{"compound": "Hf2TiSiO8", "space_group": "I-4m2", "system": "at 6 GPa", "method": "HSE06+BSE", "Eb (lowest direct exciton) [eV]": 0.590, "lowest bright exciton energy [eV]": 5.037, "refractive index n at 589 nm with electron-hole interaction": 2.094}
{"compound": "Ca2MoO5", "space_group": "C2", "method": "HSE06+BSE", "Eb (lowest direct exciton) [eV]": 1.692, "lowest bright exciton energy [eV]": 3.311, "refractive index n at 589 nm with electron-hole interaction": 2.027}
{"compound": "zinc cyanamide (ZnCN2)", "space_group": "#12", "method": "G0W0+BSE", "Eb (lowest direct exciton) [eV]": 0.497, "refractive index n at 589 nm with electron-hole interaction": 2.163}
{"compound": "BaCaF6Sr", "space_group": "#44", "method": "HSE06+BSE", "Eb (lowest direct exciton) [eV]": 1.288, "lowest bright exciton energy [eV]": 7.595, "refractive index n at 589 nm with electron-hole interaction": 1.574, "experimental value": "BaCaF6Sr (alloy, Fm-3m): refractive index = 1.4458 (at 1539 nm, prism critical-angle refractometry)"}
{"compound": "CsF10Rb3Sb2", "space_group": "#38", "method": "G0W0+BSE", "Eb (lowest direct exciton) [eV]": 1.650, "lowest bright exciton energy [eV]": 6.365, "refractive index n at 589 nm with electron-hole interaction": 1.574}
{"compound": "Cl6InMgRb", "space_group": "#149", "system": "in the RbMgBiCl6 lattice", "method": "HSE06+BSE", "Eb (lowest direct exciton) [eV]": 1.765, "lowest bright exciton energy [eV]": 3.736, "refractive index n at 589 nm with electron-hole interaction": 1.785}
{"compound": "hexagonal La2O3", "space_group": "P-3m1", "method": "HSE06+BSE", "remark": "doubtful", "Eb (lowest direct exciton) [eV]": 0.493, "refractive index n at 589 nm with electron-hole interaction": 2.202, "experimental value": "refractive index = 2.03 (at 589 nm, only one index listed)"}
{"compound": "wolframite-type indium vanadate", "system": "under biaxial strain of +1.5% in the (100) plane", "method": "HSE06+BSE", "Eb (lowest direct exciton) [eV]": 0.394, "lowest bright exciton energy [eV]": 2.542}
{"compound": "CaZrSi2O7", "space_group": "C2", "method": "HSE06+BSE", "Eb (lowest direct exciton) [eV]": 1.376, "lowest bright exciton energy [eV]": 5.410, "refractive index n at 589 nm with electron-hole interaction": 1.885, "experimental value": "refractive index = 1.736 (gittinsite, at 589 nm)"}
{"compound": "Ca2F6Sr", "space_group": "#162", "system": "under biaxial strain of +1.6% in the (0001) plane", "method": "HSE06+BSE", "Eb (lowest direct exciton) [eV]": 1.581, "lowest bright exciton energy [eV]": 7.078, "refractive index n at 589 nm with electron-hole interaction": 1.490}
{"compound": "BaCaB2O5", "space_group": "C2", "method": "HSE06+BSE", "Eb (lowest direct exciton) [eV]": 1.090, "lowest bright exciton energy [eV]": 5.613, "refractive index n at 589 nm with electron-hole interaction": 1.803}
{"compound": "Ba2CsO5Ta", "space_group": "#71", "method": "HSE06+BSE", "Eb (lowest direct exciton) [eV]": 0.731, "lowest bright exciton energy [eV]": 4.330, "refractive index n at 589 nm with electron-hole interaction": 2.135}
{"compound": "CuLi5O4", "space_group": "#12", "system": "under biaxial strain of -1% in the (100) plane", "method": "HSE06+BSE", "Eb (lowest direct exciton) [eV]": 2.183}
{"compound": "Ba2CaSrTaNbO9", "space_group": "P3m1", "method": "HSE06+BSE", "Eb (lowest direct exciton) [eV]": 0.802, "lowest bright exciton energy [eV]": 4.155, "refractive index n at 589 nm with electron-hole interaction": 2.160}
{"compound": "lithium oxide (Li2O)", "space_group": "#136", "system": "under biaxial strain of -3.6% in the (110) plane", "method": "HSE06+BSE", "Eb (lowest direct exciton) [eV]": 0.660, "refractive index n at 589 nm with electron-hole interaction": 1.842, "experimental value": "unstrained Li2O (antifluorite (C1), Fm-3m): refractive index = 1.644 (at 589 nm)"}
{"compound": "LiYS2", "space_group": "R3m", "method": "HSE06+BSE", "Eb (lowest direct exciton) [eV]": 0.420, "lowest bright exciton energy [eV]": 3.264, "refractive index n at 589 nm with electron-hole interaction": 2.644}
{"compound": "silica (SiO2)", "space_group": "#20", "method": "HSE06+BSE", "Eb (lowest direct exciton) [eV]": 1.325, "refractive index n at 589 nm with electron-hole interaction": 1.554, "experimental value": "SiO2 (quartz, P3121): refractive index = 1.553 (at 589.3 nm, 293 K); SiO2 (α-quartz, P3121): exciton binding energy = 0.6 eV (single crystal, approximate, absorption edge minus first exciton peak)"}
{"compound": "FInLi2O2", "space_group": "#164", "method": "HSE06+BSE", "Eb (lowest direct exciton) [eV]": 0.624, "refractive index n at 589 nm with electron-hole interaction": 1.913}
{"compound": "GeO7Sc2Si", "space_group": "#8", "system": "under biaxial strain of -2.25% in the (001) plane", "method": "HSE06+BSE", "Eb (lowest direct exciton) [eV]": 1.140, "lowest bright exciton energy [eV]": 5.592, "refractive index n at 589 nm with electron-hole interaction": 1.913}
{"compound": "tin(II) oxalate (SnC2O4)", "space_group": "#15", "method": "HSE06+BSE", "Eb (lowest direct exciton) [eV]": 1.584}
{"compound": "CaV2O6", "space_group": "C2/m", "system": "-1% uniaxial strain along [001]", "method": "HSE06+BSE", "Eb (lowest direct exciton) [eV]": 1.800, "lowest bright exciton energy [eV]": 2.703, "refractive index n at 589 nm with electron-hole interaction": 2.130}
{"compound": "Ba2I2O2Zn", "space_group": "#12", "system": "in the Sr2ZnO2I2 lattice", "method": "HSE06+BSE", "Eb (lowest direct exciton) [eV]": 0.433, "refractive index n at 589 nm with electron-hole interaction": 2.289}
{"compound": "barium antimonate (BaSb2O6)", "space_group": "#162", "method": "HSE06+BSE", "Eb (lowest direct exciton) [eV]": 0.803, "lowest bright exciton energy [eV]": 4.280, "refractive index n at 589 nm with electron-hole interaction": 1.888}
{"compound": "LuAlO3", "space_group": "R32", "system": "on the lattice of GaAlO3", "method": "HSE06+BSE", "remark": "doubtful", "Eb (lowest direct exciton) [eV]": 1.543, "lowest bright exciton energy [eV]": 5.604, "refractive index n at 589 nm with electron-hole interaction": 2.004, "experimental value": "unstrained LuAlO3 (Pnma): refractive index = 1.94 (298 K, Ce-activated)"}